Calculations on the (010) surface of Na$_{23}$Nb$_8$O$_{32}$ (sodium niobium oxide) (space group No. 8) (on: anion) with r2SCAN meta-GGA yield an anion-site hydrogen adsorption energy ΔE$_{ads}$ of -2.78 eV.
Calculations on BiCu2SbS4 (space group Pmn21) with HSE06 hybrid DFT yield a computed direct gap E$_g$^dir of 1.67 eV.
Calculations on the (10$\bar{1}$) surface of two-layer pseudowollastonite (monocalcium silicate) (space group No. 15) with r2SCAN meta-GGA (remark: with the H2O split) yield a H$_2$O adsorption energy at a metal or metalloid cation site of -1.26 eV and a H$_2$O adsorption energy minus NH$_3$ adsorption energy on a metal/metalloid cation of -0.29 eV.
With r2SCAN+rVV10, we obtain for Nb2Se (space group P4/ncc) a magnetization M of 0.00 μB per atom.
With r2SCAN meta-GGA, we obtain for Pt$_2$PdSi (platinum palladium silicide) (space group No. 62) a V/N of 14.7 Å3/atom.
With r2SCAN+rVV10, we obtain for Lu2CdSe4 (space group Imma) a V/N of 25.5 Å3/atom.
Calculations on Cs$_3$HgCl$_5$ (cesium mercury chloride) (space group No. 140) with r2SCAN+rVV10 yield a formation enthalpy of -1.87 eV/atom.
With r2SCAN+U, we obtain for Cs2KCrF6 (space group Fm-3m) a formation enthalpy of -3.15 eV/atom.
With HSE06+D3, we obtain for Cu$_2$CdGeTe$_4$ (space group No. 121) a magnetization M of 0.00 μB per atom.
With HSE06 hybrid DFT, we obtain for zinc metagermanate (space group No. 15) (carriers: electrons) a smallest principal electron effective mass (HSE06) of 0.28 m0, a largest principal electron effective mass (HSE06) of 0.29 m0, an assured electron density-of-states effective mass (HSE06) of 0.28 m0, a HSE06 Fermi surface complexity factor for electrons of 1, an assured electron Fermi-surface complexity factor N$_v$*K* at the HSE06 level of 1 and a minimum vertical separation between the two lowest conduction bands near the CBM (HSE06) of 2.28 eV.
Calculations on D019 WIr3 (space group P63/mmc) with r2SCAN meta-GGA yield a ρ of 21.88 g/cm3, an E$_{hull}$ (compound itself excluded from the hull) of -65 meV per atom, a cohesive energy per atom of 7.69 eV/atom and a density of states at the Fermi level of 0.50 per eV per atom.
With r2SCAN meta-GGA, we obtain for potassium metatitanate (space group No. 63) a bulk modulus K of 62 GPa.
Calculations on the ullmannite-type IrSbSe (211) surface with r2SCAN+rVV10 (remark: may be polar) yield a surface energy σ of 1.72 J/m².
With r2SCAN meta-GGA, we obtain for Ta$_4$Ni$_{25}$ intermetallic (space group No. 217) (remark: the magnetic order is undecided) a magnetization M of 0.21 μB per atom.
With r2SCAN meta-GGA, we obtain for rutile germanium(IV) oxide a V/N of 9.3 Å3/atom. In experiments on it, the volume is 9.22 Å³/atom (diffraction).
With r2SCAN meta-GGA, we obtain for Ga2Ge2O7 (space group P2/m) a ρ of 5.93 g/cm3, an E$_{hull}$ (compound itself excluded from the hull) of 12 meV per atom and a cohesive energy per atom of 4.96 eV/atom.